Simulation summary

RuCo2PdSi8 (P4/mmm) | SevenNet-l3i5 (machine-learned potential) (remark: doubtful: it relaxed to a cell whose proportions differ from the given one's by over 8%) | bulk modulus B: 160 GPa
NbSe2, ultrathin sheet | SCAN | density of states N(E) averaged over approximately E_F ± 0.2 eV: 0.876 states/eV per atom
Sc3InGa2N6 (P3m1), -2.4% (0001) biaxial strain | PBEsol | static dielectric constant ε_0: 39.0
MnTe (P63/mmc), +2.4% biaxial strain in the (0001) plane | PBEsol | average volume per atom: 21.8 Å³ per atom; vs expt.: unstrained MnTe (Fm-3m): volume = 26.73 Å³/atom (diffraction)
TiSiO4 (I41md) | MACE-MPA-0 (machine-learned potential) | bulk modulus B: 244 GPa
WS2, ultrathin sheet, +0.8% in-plane uniaxial strain perpendicular to the shortest lattice vector | PBE | lowest zone-center optical phonon frequency (negative if imaginary): 285.2 cm-1
Hf2W (Cmmm) | PBEsol | a-axis lattice constant: 3.298 Å | length of lattice vector b: 14.40 Å | unit cell dimension c: 4.787 Å | density: 15.80 g/cc | mean NN distance: 2.808 Å | shortest W–neighbor distance in the first coordination shell: 2.639 Å
Bi2AlFeO6 (R3) | WC (remark: not the ground state) | largest single-site spin moment (m_max): 3.707 μ_B | VRH shear modulus G: 67.88 GPa | aggregate Young's modulus Y (VRH): 174.8 GPa | C11: 274.1 GPa | C12: 136.0 GPa | C13: 70.67 GPa